Computed values

MACE-MPA-0 (machine-learned potential) run on CaZrIr2 (P4/mmm), -4.5% biaxial strain in the (001) plane (remark: without LO-TO splitting) finished: highest Γ-point phonon frequency = 236 cm^-1
vdW-DF3-opt2 run on PdGe (P2₁3) finished: volume = 15.9 Å3/atom [experimental value: PdGe (Pnma): volume = 15.75 Å³/atom (diffraction)]
DFT-HSE06 run on In2MnZnF6 (Fm-3m), -1% biaxial strain in the (110) plane finished: maximum spin magnetic moment on a single atom = 4.466 μ_B, strain-induced change in total energy = 0.964 meV per atom, average in-plane normal stress (+ tensile, − compressive) = -1.051 GPa
PET-OMAD-S+D3(BJ) (machine-learned potential) run on Ba₃Mg₂As₄ (C2/m), at a pressure of 1.5 GPa (remark: without LO-TO splitting) finished: highest Γ-point phonon frequency = 282 cm^-1
DFT (LDA) run on SrCaS₂ (R3̄m), +3% (101̄0) biaxial strain, out-of-plane dimension fixed finished: calculated smallest direct gap = 2.886 eV
DFT-r2SCAN run on SrMn₂Sb₂ (P3̄m1) (remark: not the ground state; doubtful: it relaxed to a cell whose proportions differ from the given one's by over 8%) finished: density of states within about 0.2 eV of the Fermi energy = 0.237 states/eV per atom, near-EF spin polarization = -58.64 %, maximum spin magnetic moment on a single atom = 4.582 μ_B
EAM (force field) run on TiTa3 (C2/m) finished: volume = 17.9 Å3/atom
TASK run on Mg₆PbO₈ (Fm3̄m) finished: calculated electronic band gap = 3.67 eV
DFT-PBEsol run on MgNbCuNi (F4̄3m) finished: calculated electronic band gap = 0.00 eV
PET-OMat-S (machine-learned potential) run on In4PAs3 (P3m1) finished: c44 = 22.58 GPa, polycrystalline Poisson's ratio ν (Hill average) = 0.276, Vickers hardness (empirical model) = 3.948 GPa, longitudinal wave speed cL in a polycrystal = 4.051 km s⁻¹, aggregate shear-wave velocity VS = 2.255 km s⁻¹, θD^el = 243.7 K
DFT (LDA) run on Ag₂ZnPbS₄ (I4̄) finished: volume = 22.2 Å3/atom
PBEsol+DMFT run on Mn₃N (P6̄m2) finished: highest long-lived on-site d-electron moment in the paramagnetic (PM) phase = 0.297 μ_B, largest unscreened (instantaneous) d-shell local moment = 2.111 μ_B, quasiparticle mass enhancement = 1.456
r²SCAN+rVV10 run on SnWPt₂S₄Se₄ (C2/m) finished: calculated density = 7.324 g/cm^3, mean nearest-neighbour distance = 2.469 Å, cell length a = 22.95 Å, b = 3.589 Å, unit-cell parameter c = 6.484 Å, β angle of the conventional unit cell = 105.1 deg
DFT-PBEsol run on Cd₄Al₃GaAs₄O₄ (P1) (remark: doubtful: the gap is so narrow that the bands may be inverted) finished: hole effective mass (harmonic mean over directions) = 0.572 m_0
DFT-PBEsol run on Cs₂SN₂ (R3̄m) finished: electron effective mass = 0.97 m_0
GW (G₀W₀@HSE06) run on Cs₂MnF₂Cl₄ (I4/mmm) finished: calculated electronic band gap = 4.19 eV
DFT-r2SCAN run on ZrFeRhGa (F-43m), +1.5% biaxial strain in the (001) plane finished: lowest zone-center optical phonon frequency (negative if imaginary) = 178.6 cm^-1
DFT-PBEsol run on TiTa₃C₂ (P3m1) finished: lowest zone-center optical phonon frequency (negative if imaginary) = 27.05 cm^-1
DFT (LDA) run on KLuO₂ (P6₃/mmc) finished: c13 = 43.69 GPa, c33 = 183.7 GPa, c44 = 41.41 GPa, polycrystalline Poisson's ratio ν (Hill average) = 0.250, longitudinal wave speed cL in a polycrystal = 5.130 km s⁻¹, aggregate shear-wave velocity VS = 2.960 km s⁻¹
DFT-r2SCAN run on RbErTe₂ (R3̄m) finished: total magnetic moment per atom = 0.72 Bohr magnetons per atom
DFT (LDA) run on FrNa2AsO4 (I-42m) finished: volume = 16.4 Å3/atom
WC run on LaLuCu2O2Se2 (P4mm) finished: calculated electronic band gap = 0.93 eV
DFT (LDA) run on Rh₃Zn (P4/mmm) (remark: doubtful) finished: mean Fermi velocity ⟨vF⟩ = 3.197 10⁵ m/s
DFT-PBEsol run on Cs₂AgTlCl₅F (I4mm) (remark: doubtful: the cell and its end members may not have kept one structure) finished: alloy formation enthalpy from the Fm3̄m parent compounds Cs₂AgTlF₆ and Cs₂AgTlCl₆ = 13.98 meV per atom
TM run on TaAu₆Al (P4/mmm) finished: formation energy = 0.01 eV atom⁻¹
DFT-PBEsol run on In₅PAs₂Sb₂ (Imm2), shear strain of +1.2% between the [100] and [001] directions (remark: without LO-TO splitting) finished: highest Γ-point phonon frequency = 305 cm^-1
SevenNet-l3i5 (machine-learned potential) run on MnSi₂ (P4/mmm) finished: bulk elastic modulus = 214 GPa
DFT-r2SCAN run on GeO₂ (Pna2₁), [100] axis strained by +1%, remaining dimensions unchanged (remark: doubtful: two programs disagree under PBEsol) finished: mean nearest-neighbour distance = 1.743 Å, min. O–1NN distance = 1.742 Å, first-shell O bond distance (max.) = 1.748 Å
PET-MAD-S 1.6 (machine-learned potential) run on K₂TeI₄ (I4/mmm) (remark: without LO-TO splitting) finished: highest Γ-point phonon frequency = 138 cm^-1
rVV10 run on SrNiCuZn (R3m) finished: volume = 20.5 Å3/atom
DFT-r2SCAN run on K₄CdAs₂ (R3̄m), at a pressure of 2 GPa finished: calculated electronic band gap = 1.15 eV
DFT-r2SCAN run on Ba₂SiGeO₆ (Fm3̄m) finished: formation energy = -2.52 eV atom⁻¹